Calculated properties

Experiment gives VPt (P4/mmm) a = 2.694, c = 3.88 Å (diffraction).
Task: estimate the PBEsol result for L10 VPt.
Answer: length of lattice vector a 2.668 Å, c-axis length 3.861 Å, ρ_calc 14.87 g/cc and average nearest-neighbor distance ⟨d_NN⟩ 2.668 Å

Task: estimate the r2SCAN result for Cd2SnSe2S2 (Fmm2).
Answer: length of lattice vector a 8.404 Å, cell parameter along the b axis 8.604 Å, c-axis length 10.98 Å, ρ_calc 4.732 g/cc and average nearest-neighbor distance ⟨d_NN⟩ 2.490 Å

In experiments on AlAs (sphalerite, F-43m), the density is 3.732 g/cm³ (293 K, X-ray density).
Task: estimate the r2SCAN result for WZ AlAs.
Answer: length of lattice vector a 4.005 Å, c-axis length 6.588 Å, ρ_calc 3.699 g/cc, average nearest-neighbor distance ⟨d_NN⟩ 2.456 Å and avg. distance from As to its 4 NNs 2.458 Å

Task: estimate the HSE06 result for HgZn4SeTe4 (Cm).
Answer: length of lattice vector a 22.58 Å, cell parameter along the b axis 4.337 Å, c-axis length 6.124 Å, ρ_calc 6.045 g/cc, average nearest-neighbor distance ⟨d_NN⟩ 2.608 Å and lattice angle β of the conventional cell 105.6 degrees

In the lab, HfGe2 (Cmcm) shows a = 3.793 Å (polycrystal, powder X-ray diffraction, on the paper's own axes).
Task: estimate the r2SCAN result for C49 HfGe2 (+0.75% biaxial strain parallel to (001)).
Answer: length of lattice vector a 3.812 Å, cell parameter along the b axis 15.14 Å, c-axis length 3.735 Å, ρ_calc 9.973 g/cc, average nearest-neighbor distance ⟨d_NN⟩ 2.673 Å and d_min(Hf–first shell) 2.765 Å

Experimentally, Mg3V2O8 (orthorhombic, Cmce) has a = 6.065, b = 11.442, c = 8.316 Å (powder XRD, on the paper's own axes). Experimentally, unstrained Mg3V2O8 (orthorhombic, Cmce) has a density of 3.473 g/cm³ (calculated from X-ray cell).
Task: estimate the r2SCAN result for Mg3V2O8 (Cmce) (ε_[001] = +3.6%, uniaxial).
Answer: length of lattice vector a 5.979 Å, cell parameter along the b axis 11.34 Å, c-axis length 8.582 Å, ρ_calc 3.458 g/cc, average nearest-neighbor distance ⟨d_NN⟩ 1.795 Å and d_min(Mg–first shell) 2.016 Å

Q: What does r2SCAN give for Ag2ZnPbTe4 (I-42m) (at 1 GPa)?
A: The length of lattice vector a is 6.333 Å, the c-axis length is 12.88 Å, the ρ_calc is 6.422 g/cc, the average nearest-neighbor distance ⟨d_NN⟩ is 2.701 Å, the d_min(Ag–first shell) is 2.743 Å and the d_max from Ag to its first coordination shell is 2.743 Å.

Experimentally, Cu4Si (phase not stated) has a density of 7.53 g/cm³.
Task: estimate the r2SCAN result for Cu4Si (I4/m).
Answer: length of lattice vector a 5.616 Å, c-axis length 3.667 Å, ρ_calc 8.104 g/cc, average nearest-neighbor distance ⟨d_NN⟩ 2.469 Å, d_min(Cu–first shell) 2.469 Å and d_max from Cu to its first coordination shell 2.567 Å

Task: estimate the PBEsol result for HfTiNb8 (Cmmm) (+3% biaxial strain parallel to (010)).
Answer: length of lattice vector a 4.784 Å, cell parameter along the b axis 22.34 Å, c-axis length 3.365 Å, ρ_calc 8.954 g/cc, average nearest-neighbor distance ⟨d_NN⟩ 2.757 Å and d_min(Nb–first shell) 2.708 Å

Q: What does r2SCAN give for NaAg2InCl6 (R3)?
A: The length of lattice vector a is 6.809 Å, the c-axis length is 18.15 Å, the ρ_calc is 3.870 g/cc and the average nearest-neighbor distance ⟨d_NN⟩ is 2.581 Å.

Q: What does r2SCAN give for MgZnO2 (P-4m2)?
A: The length of lattice vector a is 3.230 Å, the c-axis length is 9.077 Å, the ρ_calc is 4.269 g/cc, the average nearest-neighbor distance ⟨d_NN⟩ is 1.969 Å, the d_min(O–first shell) is 1.961 Å and the d_max from O to its first coordination shell is 1.981 Å.

Q: What does r2SCAN give for La2Ni2AsSb (Amm2)?
A: The length of lattice vector a is 8.434 Å, the cell parameter along the b axis is 4.279 Å, the c-axis length is 7.394 Å, the ρ_calc is 7.365 g/cc, the average nearest-neighbor distance ⟨d_NN⟩ is 2.701 Å and the avg. distance from Sb to its 3 NNs is 2.468 Å.

Task: estimate the r2SCAN result for Ge2Si3C3 (P3m1).
Answer: length of lattice vector a 3.241 Å, c-axis length 11.34 Å, ρ_calc 4.275 g/cc, average nearest-neighbor distance ⟨d_NN⟩ 1.989 Å, d_min(Si–first shell) 1.893 Å and d_max from Si to its first coordination shell 2.333 Å

Q: What does r2SCAN give for Nb2Co (I4/mcm)?
A: The length of lattice vector a is 6.079 Å, the c-axis length is 4.999 Å, the ρ_calc is 8.802 g/cc and the average nearest-neighbor distance ⟨d_NN⟩ is 2.569 Å.

Task: estimate the r2SCAN result for TiV2Co6Sn3 (Immm) (pressure: 16 GPa).
Answer: length of lattice vector a 4.130 Å, cell parameter along the b axis 5.893 Å, c-axis length 12.40 Å, ρ_calc 9.459 g/cc, average nearest-neighbor distance ⟨d_NN⟩ 2.528 Å and d_min(Sn–first shell) 2.525 Å

Q: What does r2SCAN give for Nb2W5 (R-3m)?
A: The length of lattice vector a is 4.526 Å, the c-axis length is 19.43 Å, the ρ_calc is 15.97 g/cc, the average nearest-neighbor distance ⟨d_NN⟩ is 2.740 Å, the d_min(Nb–first shell) is 2.773 Å and the d_max from Nb to its first coordination shell is 2.823 Å.